DFT results

SCAN predicts that HfFe6Ge6 in P6/mmm (-2.4% biaxial strain in (10-10), no Poisson relaxation) has a magnetic moment of 0.94 μB per atom.

r2SCAN gives Pb4HgS5 in I4 a volume of 25.8 Å³ per atom.

SG4 gives Ba5Hf4O13 in I4/mmm a calculated band gap of 3.57 eV.

PBEsol predicts that Rh5Au in P4/mmm (on the lattice of Rh5Ni) has a density of states within about 0.2 eV of the Fermi level of 1.184 states/eV per atom.

SevenNet-0 (machine-learned potential) gives Lu2ZrTaN4 in P2/m a shear modulus (Hill average) of 93.43 GPa, a Young's modulus (Hill average) of 246.1 GPa, a Poisson's ratio (Hill average) of 0.317, a longitudinal speed of sound in a polycrystal of 5.495 km/s, a transverse speed of sound in a polycrystal of 2.845 km/s and an elastic Debye temperature of 411.9 K.

LDA predicts that U2Cu2In in P4/mbm (remark: not the ground state) has a magnetic moment of 1.03 μB per atom.

PET-OMAD-S (machine-learned potential) predicts that β-brass (CuZn) in Pm-3m (+1.5% biaxial strain in the (111) plane, other dimensions held) has a lowest optical phonon at the zone centre (negative if imaginary) of 186.2 cm⁻¹.

SevenNet-l3i5 (machine-learned potential) predicts that Ag2HfSO6 in R3 has a lowest optical phonon at the zone centre (negative if imaginary) of 13.37 cm⁻¹.

HSE06+D3 predicts that C20H8O2 in P21/c (remark: doubtful) has an electron effective mass of 4.26 electron masses.

MACE-MPA-0 (machine-learned potential) predicts that AlB2-type HfB2 in P6/mmm (+3% uniaxial strain along [1-100]) has a volume of 10.2 Å³ per atom. In the lab, unstrained HfB2 (P6/mmm) shows a volume of 9.90 Å³/atom (diffraction).

DD-r2SCANH predicts that BaIn2O4 in R-3m (in the unit cell of BaBi2O4) has a calculated band gap of 2.56 eV. In experiments on unstrained BaIn2O4 (monoclinic, P21/c), the band gap is 2.8 eV (powder, diffuse reflectance).

HSE06 predicts that SnGe2S4Te2 in Cm has a density of states within about 0.2 eV of the Fermi level of 0.143 states/eV per atom.

PET-OMat-S (machine-learned potential) predicts that AgIn3Sb3 in I4mm (remark: doubtful: it relaxed to a cell whose proportions differ from the given one's by over 8%) has a volume of 25.9 Å³ per atom.

r2SCAN predicts that MgCd8 in I4/mmm has a density of 7.932 g/cm³, a mean distance to the nearest neighbour of 3.113 Å, a lattice constant a of 9.379 Å, a lattice constant c of 4.396 Å and a mean distance from the Cd site to its 12 nearest neighbours of 3.121 Å.

HSE06 gives AlTaO4 in Cmc21 a calculated band gap of 4.77 eV.

PBEsol gives H4MnAs3NS6 in R3 a volume of 16.9 Å³ per atom. In the lab, H4MnAs3NS6 (R3) shows a volume of 17.63 Å³/atom (93 K, diffraction).

HSE06 predicts that RuCoNi2Si8 in R-3m (at 3 GPa) has a volume of 13.0 Å³ per atom.

MACE-MPA-0 (machine-learned potential) gives LiMgIr8Zn2Ga4 in I4/mmm (remark: without LO-TO splitting) a highest zone-center phonon of 447 cm⁻¹.

MACE-MPA-0+D3(BJ) (machine-learned potential) predicts that C6H4BrNO3 in P21/c (under 1 GPa pressure) has a volume of 12.4 Å³ per atom. When C6H4BrNO3 (P21/c) at ambient pressure is measured, the volume is 12.58 Å³/atom (293 K, diffraction).

SevenNet-0 (machine-learned potential) predicts that SrSi2-type BaSi2 (+1.5% biaxial strain in (001), no Poisson relaxation) (remark: without LO-TO splitting) has a highest zone-center phonon of 247 cm⁻¹. Experiment gives BaSi2 (orthorhombic, Pnma) a highest zone-centre phonon of 486 cm⁻¹ (film, Raman microscopy).

r2SCAN predicts that W2RuCo3 in R-3m (remark: doubtful: the cells may be in different spin or electronic states, so their differences needn't come from the stated change) has a density of states within about 0.2 eV of the Fermi level of 0.843 states/eV per atom.

PBEsol predicts that CaOsFeO6 in P-31m (in the unit cell of BaOsFeO6) has a spin polarisation near the Fermi level of -35.51 % and a largest spin moment on one atom of 2.049 μB.

PET-MAD-S 1.6 (machine-learned potential) gives TiTa3C2 in C2/m a bulk modulus of 220 GPa.

LDA (VWN) predicts that NiZr4N5 in I4/m has a magnetic moment of 0.12 μB per atom.

r2SCAN+rVV10 predicts that Y3Ni4Si4 in Immm has a formation energy of -0.81 eV per atom.

r2SCAN gives CsRb3Cd4O2S4 in P1 a calculated band gap of 2.08 eV.

optB88-vdW predicts that InBiSe2 in R3m (uniaxial strain ∥ [1-100]: +1%) (remark: doubtful: the k-points may have missed a band edge, or a crossing of bands) has a calculated band gap of 0.52 eV.

PBEsol predicts that Ga4Al3As7 in P1 (remark: without LO-TO splitting) has a highest zone-center phonon of 355 cm⁻¹.

PBEsol predicts that Ti4Mo3 in C2/m ((100) biaxial strain, ε = +1.5%) (remark: doubtful: the average over energy may be far from the value at the Fermi level itself, and can even change the other way) has a density of states within about 0.2 eV of the Fermi level of 1.349 states/eV per atom.

r2SCAN gives SrMg2Pd in Cmcm a formation energy of -0.45 eV per atom.

r2SCAN predicts that Cu2CdSnS2Se2 in P1 (ordered, space group P1, 50% unlike pairs) has an energy relative to the C2 order of 16.33 meV/atom.

rMGGAC predicts that NiPdIn2 in Pmm2 has a density of states within about 0.4 eV of the Fermi level of 0.367 states/eV per atom.